Calculated properties

* Al3Pd2Sc [P6/mmm]: DFT-r2SCAN formation energy -0.80 eV/atom
* GaInS3 [P6_1]: r²SCAN+rVV10 density 4.00 g/cm³, energy above competing phases 6 meV/atom, cohesive energy 3.78 eV/atom
* Sc3GaO6 [R-3], temperature: 300, mass of: Ga, mass: 45.0: Boltzmann equation in the hybrid HSE06, with Ga's mass set to 45 mean lattice thermal conductivity at 300 K by the Boltzmann equation in HSE06, with one element's mass changed 13.76 W/(m K), lattice thermal conductivity in its best direction at 300 K by the Boltzmann equation in HSE06, with one element's mass changed 14.19 W/(m K), lattice thermal conductivity in its worst direction at 300 K by the Boltzmann equation in HSE06, with one element's mass changed 12.91 W/(m K), ratio of the best direction's lattice thermal conductivity to the worst's at 300 K by the Boltzmann equation in HSE06, with one element's mass changed 1.10, mean lattice thermal conductivity with one isotope of each element at 300 K by the Boltzmann equation in HSE06, with one element's mass changed 13.78 W/(m K), mean width of the phonons, as a share of their frequency, at 300 K by the Boltzmann equation in HSE06, with one element's mass changed 1.50 %
* MnNiZnO4 [P4_322], temperature: 300, grain: 20: Boltzmann equation in PET-OMat, on a structure that the potential relaxed and DFT didn't mean lattice thermal conductivity at 300 K by the Boltzmann equation in a learned potential 21.23 W/(m K), lattice thermal conductivity in its best direction at 300 K by the Boltzmann equation in a learned potential 22.70 W/(m K), lattice thermal conductivity in its worst direction at 300 K by the Boltzmann equation in a learned potential 20.50 W/(m K), ratio of the best direction's lattice thermal conductivity to the worst's at 300 K by the Boltzmann equation in a learned potential 1.11, mean lattice thermal conductivity with one isotope of each element at 300 K by the Boltzmann equation in a learned potential 21.66 W/(m K), mean width of the phonons, as a share of their frequency, at 300 K by the Boltzmann equation in a learned potential 0.98 %
* Mg2C3 [C2/m]: full matrix elements in PBEsol, on HSE06's bands hole mobility from full matrix elements 29 cm²/(V s)
* Rh7Sn [Fm-3m]: DFT-r2SCAN net magnetic moment 0.00 μB/atom
* Pa2NdO6 [P-3m1]: DFT-HSE06 (remark: 4f moments left out; the magnetic order is undecided) net magnetic moment 0.11 μB/atom
* ZrGe [Pnma]: phonons alone in r²SCAN, at 300 K mean free path of electrons at 300 K in r2SCAN, with any correction for spin-orbit coupling 17.6 nm, phonon-limited resistivity at 300 K 26.78 μΩ cm; vs expt.: resistivity = 61.8 μΩ cm (298 K)
* Ru2MgSc3 [P4/mmm]: DFT-PBEsol formation energy -0.44 eV/atom
* CaO (calcium oxide): Boltzmann equation in r²SCAN share of the lattice thermal conductivity that is tunnelling between modes at 300 K by the Boltzmann equation in r2SCAN 0.53 %, ratio of the best direction's lattice thermal conductivity to the worst's at 300 K by the Boltzmann equation in r2SCAN 1.00, lattice thermal conductivity in its worst direction at 300 K by the Boltzmann equation in r2SCAN 28.25 W/(m K), mean width of the phonons, as a share of their frequency, in r2SCAN at 300 K 1.5 %, mean lattice thermal conductivity in r2SCAN at 300 K 28.25 W/(m K); vs expt.: thermal conductivity = 13.9 W/(m K) (ceramic, pore-free)
* chalcopyrite CdSnP2 [I-42d], temperature: 600, bands: hse06, doping: 21: Boltzmann transport at a constant relaxation time (r²SCAN's bands fitted to HSE06's, with spin-orbit coupling) peak power factor with holes at 600 K for 10 fs 37.8 μW/(cm K²), peak power factor with holes at 600 K for 10 fs along the best axis 38.1 μW/(cm K²), ratio of the best axis's peak power factor with holes at 600 K to the worst axis's at that doping 1.0
* MgAl2S4 (magnesium thioaluminate) [Cccm]: DFT-HSE06 calculated band gap 3.38 eV; vs expt.: MgAl2S4 (Pnma): band gap = 4.14 eV (single crystal, 300 K, optical energy gap)
* Tb2Rh4In3 [Cmce]: DFT-r2SCAN (remark: 4f moments left out) net magnetic moment 0.00 μB/atom
* Th2CI3(20-1) surface [C2/m]: DFT-r2SCAN work function 3.49 eV
* kesterite copper zinc silicon sulfide [I-4]: Boltzmann equation in r²SCAN+rVV10 share of the lattice thermal conductivity that is tunnelling between modes at 300 K by the Boltzmann equation in r2SCAN 1.82 %, ratio of the best direction's lattice thermal conductivity to the worst's at 300 K by the Boltzmann equation in r2SCAN 1.01, lattice thermal conductivity in its worst direction at 300 K by the Boltzmann equation in r2SCAN 6.99 W/(m K), mean width of the phonons, as a share of their frequency, at 300 K by the Boltzmann equation in r2SCAN 2.63 %, mean lattice thermal conductivity at 300 K by the Boltzmann equation in r2SCAN 7.01 W/(m K)
* InSbS2 [R-3m]: r²SCAN+rVV10, for the best-conducting or the mean polarisation (remark: above a zero of ε1 at 1.59 eV that is too damped to count) energy of the lowest plasmon for the best-conducting or the mean polarisation 16.72 eV